Computed values

| Formula | Symmetry | System | Functional | Remark | Result | lab value |
|---|---|---|---|---|---|---|
| TiNbSn2As2 | P4mm | - | PBEsol | - | cell volume per atom 19.4 Å³/atom | - |
| vanadium(IV) sulfide (VS2) | R3m | [1-100] axis strained uniaxially by -3.6% | r²SCAN+D3(BJ) | - | lattice constant a 3.095 Å; c-axis length 18.04 Å; D_calc 3.742 g/cc; average nearest-neighbor distance ⟨dNN⟩ 2.320 Å; shortest S–neighbor distance in the first coordination shell 2.319 Å; maximum first-shell bond length around sulfur 2.353 Å | - |
| EuSc2O4I | P4/mmm | - | PBEsol | - | cell volume per atom 16.0 Å³/atom | - |
| Ta2Ni3Ir | R-3m | - | HSE06 | - | cell volume per atom 13.4 Å³/atom | - |
| Cu6BSn2 | Fm-3m | - | HSE12 | - | wavenumber of the lowest-lying optical phonon at the Brillouin zone centre (negative if imaginary) 51.35 cm^-1 | - |
| HfSeS | P2/m | - | PET-OMat-S+D3(BJ) (machine-learned potential) | - | mixing energy relative to HfS2 and HfSe2 in the P-3m1 structure 4.019 meV/atom | - |
| ordered Ca0.5Sr0.5Se0.5Te0.5 | R3m | - | SCAN+rVV10 | - | cell volume per atom 31.3 Å³/atom | - |
| tetragonal perovskite barium metatitanate | - | biaxially strained by -2.4% in the (110) plane | r2SCAN | without LO-TO splitting | highest Γ-point phonon frequency 525 cm^-1 | unstrained BaTiO3 (tetragonal perovskite, P4mm): highest zone-centre phonon = 520 cm⁻¹ (powder, 300 K, Raman spectroscopy) |